First-principles data

With PW91, we obtain for a (100) film of ZrTiO4 (about 10 Å thick) an electron affinity of 4.0 eV.
With DFT (LDA), we obtain for the (100) surface of Sn2SeTe (space group C2/m) (21.3 Å film) a calculated E$_{gap}$ of 0.0 eV.
With DFT-PBEsol, we obtain for a V$_{\mathrm{Fe}}^{×}$ center in α-elemental iron (32-atom cell) a DOS near E$_{F}$ (about ±0.4 eV) of 1.008 states/eV per atom, a spin polarization near the Fermi level of 28.07 %, a total spin moment per cell of 64.97 μB and a largest single-site spin moment (m$_{max}$) of 2.257 μB.
With DFT-PBE, we obtain for L12 PdPt$_{3}$ a lattice parameter along the a axis of 3.958 angstrom.
With SevenNet-0 (machine-learned potential), we obtain for a neutral Ga vacancy in chalcopyrite AgGaS2 (space group I-42d) (32-atom cell, from the pure elements) a formation energy of 3.5 eV.
With DFT-PBE, we obtain for barium cadmium antimonide (BaCd$_{2}$Sb$_{2}$) (space group P$\bar{3}$m1, trigonal) a lattice parameter along the a axis of 4.861 angstrom and a lattice constant c of 8.130 angstrom. When BaCd2Sb2 (P-3m1) is measured, a = 4.77, c = 8.08 Å (single crystal, single-crystal X-ray diffraction).
With DFT-PBE, we obtain for lithium barium nitride (Li$_{4}$BaN$_{2}$) (space group I4$_{1}$/amd, tetragonal) a calculated E$_{gap}$ of 0.7 eV.
With rVV10, we obtain for the (100) surface of Ba2SnPbO6 (space group I4/m) (11.8 Å film) (remark: doubtful: it includes the strain energy of another functional's geometry) a surface energy σ of 1.2 J m-2.
With DFT-PBE, we obtain for the (11$\bar{2}$0) facet of PtSeTe (space group P3m1, trigonal) (3.9 Å film) an E$_{vac}$ − E$_{VBM}$ of 4.7 eV.
With PBEsol+D3(BJ), we obtain for B3 zinc monoxide a G$_{Hill}$ of 21.95 GPa, a Young's modulus (Voigt–Reuss–Hill average) of 62.91 GPa, a second-order elastic constant C$_{11}$ of 166.9 GPa, a second-order elastic constant C$_{12}$ of 151.9 GPa and a second-order elastic constant C$_{44}$ of 43.33 GPa. As measured, ZnO (P63mc) has a shear modulus of 44.2 GPa and a Young's modulus of 125 GPa (ceramic, approximate, extrapolated to zero porosity, ultrasonic velocity).
With DFT-PBEsol, we obtain for intermetallic Zr$_{2}$Ta$_{3}$ (space group R$\bar{3}$m, rhombohedral) a lattice parameter along the a axis of 4.755 angstrom and a lattice constant c of 14.64 angstrom.
Calculations on the (100) surface of TiO2(B) (space group C2/m) (11.7 Å film) with SCAN yield an electron affinity of 4.6 eV. In the lab, TiO2 (phase not stated) shows an electron affinity of 4 eV.
With MACE-MPA-0+D3(BJ) (machine-learned potential), we obtain for GeCr2SiTe6 (space group R3) (remark: without LO-TO splitting) a highest Γ-point phonon frequency of 400 cm-1.
With DFT-PBEsol, we obtain for the (100) facet of Si$_{3}$Ge$_{2}$Sn (space group Imm2, orthorhombic) (6.0 Å film, hydrogen-capped) a film thickness t between the outermost non-hydrogen atom centers of 4.120 angstrom and a closest contact distance among atoms other than hydrogen of 2.380 angstrom.
Calculations on a (010) film of TiGeSi (about 9 Å thick (on the ordered crystal's own axes)) with DFT-PBE yield a DOS near E$_{F}$ (about ±0.2 eV) of 0.859 states/eV per atom.
With DFT-PBEsol, we obtain for the (111) facet of red copper oxide (space group Pn$\bar{3}$m, cubic) (9.8 Å film) an electron affinity of 4.3 eV. Measurements on Cu2O (cuprite, Pn-3m) find an electron affinity of 3.1 eV (300 K, approximate value).
Calculations on a (100) film of Zr2Zn (about 8 Å thick, with Cd for the outermost Zn) with WC yield a DOS near E$_{F}$ (about ±0.2 eV) of 1.124 states/eV per atom.
With DFT-PBE, we obtain for L12 PtNi$_{3}$ a magnetization M of 0.6 Bohr magnetons per atom. Experimentally, it has a saturation moment per atom of 0.415 μB (Cu3Au type, 0 K, ordered state).
Calculations on ordered Sn$_{1.5}$SiGe$_{0.5}$C$_{2}$ (space group P1, triclinic) with DFT-PBEsol (remark: doubtful: it includes the strain energy of another functional's geometry) yield a heat of formation of 0.5 eV per atom.
With rev-vdW-DF2, we obtain for a (110) film of lead monoselenide (about 13 Å thick, with Ge for the outermost Pb) a mean distance to the closest neighbouring atom of 2.824 angstrom, a vertical distance between the top and bottom atoms of 10.69 angstrom and a separation between a replacement atom and the closest atom in the rest of the thin film of 2.690 angstrom.
With DFT (LDA), we obtain for the (11$\bar{2}$0) facet of ordered CuIn$_{0.5}$Al$_{0.5}$Se$_{2}$ (space group P$\bar{3}$m1, trigonal) (3.9 Å film) an E$_{vac}$ − E$_{VBM}$ of 5.8 eV.
Calculations on the (110) facet of argutite (germanium(IV) oxide) (15.7 Å film) with AM05 yield an E$_{vac}$ − E$_{VBM}$ of 7.6 eV.
With DFT-PBE, we obtain for Pb substituting for Ta in TaNbCN (space group P3m1) (1 in 9) a DOS near E$_{F}$ (about ±0.4 eV) of 0.357 states/eV per atom.
With PW91, we obtain for the (0001) facet of metallic silver (space group R$\bar{3}$m, rhombohedral) (14.2 Å film) a surface energy σ of 0.9 J m-2. Measurements on Ag (Fm-3m) find a mean surface energy of 1.14 J/m² (crystal-vapour).
Calculations on the (11$\bar{2}$0) facet of VGe$_{2}$Sb (space group R3m, rhombohedral) (3.6 Å film) with DFT-PBEsol yield an electron affinity of 4.5 eV.
With DFT-PBE, we obtain for the (101) facet of dinickel boride (space group I4/mcm, tetragonal) (8.1 Å film) a surface energy σ of 2.2 J m-2.
With DFT-PBE, we obtain for indium aluminum oxide (InAlO$_{3}$) (space group R32, rhombohedral) an average volume per atom of 11 Å³/atom.
With DFT-PBE, we obtain for a Pb$_{\mathrm{Ge}}$ center in a sheet of germanium(II) sulfide (1 in 16) (remark: doubtful) an electron affinity of 3.4 eV.
With DFT (LDA), we obtain for ZrFe$_{6}$Si$_{3}$Ge$_{3}$ (space group P3m1, trigonal) (remark: not the ground state; doubtful: it includes the strain energy of another functional's geometry) a mixing enthalpy with respect to P6/mmm ZrFe$_{6}$Ge$_{6}$ and P6/mmm ZrFe$_{6}$Si$_{6}$ of 11.65 meV per atom.
Calculations on the (11$\bar{2}$0) facet of intermetallic Li$_{5}$Mg (space group P$\bar{6}$m2, hexagonal) (6.1 Å film) with DFT-PBEsol yield a mean distance to the closest neighbouring atom of 2.962 angstrom, a vertical distance between the film's topmost and bottommost nuclei of 4.928 angstrom and a minimum distance between any two atoms of 2.900 angstrom.
Calculations on a Se$_{\mathrm{Te}}$ center in moncheite (platinum ditelluride) (1 in 18) with r2SCAN+D3(BJ) yield a DOS near E$_{F}$ (about ±0.4 eV) of 0.343 states/eV per atom.
With DFT-PBEsol, we obtain for the (010) facet of ordered Sn$_{0.5}$Ge$_{0.5}$O$_{2}$ (space group Cmmm, orthorhombic) (6.6 Å film) an electron affinity of 6.4 eV.